DFT results

Formula	Space group	Case	experiment	Theory	Result
Mg2SnZnO4	Pm	-	-	DFT (r2SCAN)	a 5.464 Å; b-axis lattice constant 3.332 Å; cell length c 5.924 Å
Li2O	Fm-3m	(311) surface, 13.8 Å film	bulk Li2O (Fm-3m): band gap = 8.0 eV	r2SCAN+D3(BJ)-ATM	calculated Eg 3.1 eV
Zr6Mn7(10-11) slab	R-3m	4.2-Å-thick slab	-	DFT (r2SCAN)	electron work function 3.3 eV
SrPd3CuB	P6/mmm	-	-	BEEF-vdW	N(E) within ~0.4 eV of EF 0.299 states/eV per atom